Computed values

According to PBE, NiIrZnSi (F-43m) (at 6 GPa) has a lowest optical phonon at the zone centre (negative if imaginary) of 144.8 cm⁻¹.

According to rev-vdW-DF2, InScZnO4 (R3m) (at 8 GPa) has a hole mass (harmonic mean over directions) of 1.788 m_e.

At the LDA level, TiNbC2 (P4/mmm) (at 4.5 GPa) shows a density of states within about 0.2 eV of the Fermi level of 0.322 states/eV per atom and a mean Fermi velocity of 6.227 10⁵ m/s.

When MgSiP2 (I-42d) is measured, the volume is 20.65 Å³/atom (diffraction). At the PET-OMAD-S (machine-learned potential) level, magnesium silicon phosphide (R-3m) shows a volume of 16.3 Å³ per atom.

At the MACE-MPA-0 (machine-learned potential) level, Nb4CN3 (Cmmm) shows a lowest optical phonon at the zone centre (negative if imaginary) of -60.09 cm⁻¹.

At the PET-OMat-S (machine-learned potential) level, Ge5SiN8 (R-3m) (remark: without LO-TO splitting) shows a top optical phonon of 808 cm⁻¹.

At the LDA level, NbFeSb (F-43m) shows a volume of 16.8 Å³ per atom.

According to PBEsol, MgCd2ZnO4 (Cm) (-1.5% uniaxial strain along [100]) has an energy relative to the unstrained cell of 0.769 meV/atom and a uniaxial stress, positive in tension of -1.135 GPa.

At the PBE level, Ce3Ga (Pm-3m) (at 2 GPa) shows a density of states within about 0.2 eV of the Fermi level of 2.830 states/eV per atom and a mean Fermi velocity of 1.243 10⁵ m/s.

At the PBE+D3(BJ) level, TeSe (P3221) shows a lowest optical phonon at the zone centre (negative if imaginary) of 41.16 cm⁻¹.

According to PBEsol, AlGaO3 (R3c) (+2% biaxial strain in the (11-20) plane) has a lowest optical phonon at the zone centre (negative if imaginary) of 177.7 cm⁻¹, a mean electronic relative permittivity of 3.856 and a long-wavelength refractive index (mean over directions) of 1.964.

At the PBEsol+D3 level, In2AsSb (P3m1) shows a volume of 31.3 Å³ per atom.

At the MACE-MPA-0 (machine-learned potential) level, CsGaOTe (Pmm2) shows a volume of 30.7 Å³ per atom.

At the LDA level, Sn3S4Se2 (P3m1) shows a volume of 22.7 Å³ per atom.

At the TPSS level, PtPdSi2 (Pmn21) (remark: doubtful: it includes the strain energy of another functional's geometry) shows an energy of formation of -0.59 eV per atom.

According to PW91, VW (Pm-3m) has a density of states within about 0.2 eV of the Fermi level of 0.784 states/eV per atom and a mean Fermi velocity of 5.835 10⁵ m/s.

At the LDA level, ZrSn3S7Se (P3m1) (remark: doubtful: the gap is so narrow that the bands may be inverted) shows a mean electron mass of 0.45 electron masses.

According to MACE-MPA-0 (machine-learned potential), Ge3Si5C4 (Pm) (+1.2% biaxial strain in the (100) plane) (remark: doubtful: it relaxed to a cell whose proportions differ from the given one's by over 8%) has a volume of 13.9 Å³ per atom.

Experimentally, unstrained MnS2 (Pa-3) has a band gap of 2.0 eV (approximate value quoted from Zhou et al.). At the PBEsol level, manganese disulfide (Pnnm) (+1.5% uniaxial strain along [100]) shows a calculated band gap of 0.00 eV.

At the LDA level, MoAl (Cmme) shows a density of states within about 0.2 eV of the Fermi level of 0.656 states/eV per atom and a mean Fermi velocity of 4.820 10⁵ m/s.

At the LDA level, a sheet of PbS shows an ionization potential of 4.55 eV.

At the PBEsol level, PtNi3GeSi3 (Pm) shows a density of states within about 0.2 eV of the Fermi level of 0.331 states/eV per atom.

At the PBE level, HgZn3S4 (P3m1) (remark: without LO-TO splitting) shows a top optical phonon of 321 cm⁻¹.

In experiments on BP (F-43m) at ambient pressure, the band gap is 2.0 eV (300 K). According to r2SCAN, wurtzite boron phosphide (at 5 GPa) has a calculated band gap of 1.06 eV.

According to PBEsol, YBiAl2O6 (R32) has a hole mass (harmonic mean over directions) of 1.260 m_e.

According to rev-vdW-DF2, Sc2Se2Te (R-3m) has an energy of formation of -1.51 eV per atom.

According to MACE-MPA-0+D3(BJ) (machine-learned potential), AgH4AsO4 (P2/m) has a bulk modulus of 43 GPa.

At the SevenNet-0 (machine-learned potential) level, GaInSb2 (P3m1) shows a shear modulus (Hill average) of 12.72 GPa, a Young's modulus (Hill average) of 34.16 GPa, an elastic constant C11 of 52.29 GPa, an elastic constant C12 of 28.81 GPa, an elastic constant C13 of 26.24 GPa and an elastic constant C33 of 59.18 GPa.

At the PBEsol level, ScLaBiFeO6 (R3) (-0.75% uniaxial strain along [0001]) (remark: not the ground state) shows a largest spin moment on one atom of 3.673 μB, an energy relative to the unstrained cell of 0.259 meV/atom and a uniaxial stress, positive in tension of -0.808 GPa.

At the LDA level, FeNi (Pm-3m) (remark: doubtful) shows a mean Fermi velocity of 2.280 10⁵ m/s.

At the PET-MAD-S 1.6 (machine-learned potential) level, TaNb5N6 (C2/m) (-2% biaxial strain in the (001) plane) shows a volume of 10.5 Å³ per atom.

According to PBEsol, Ge2V2Te5 (P-3m1) has a volume of 24.8 Å³ per atom.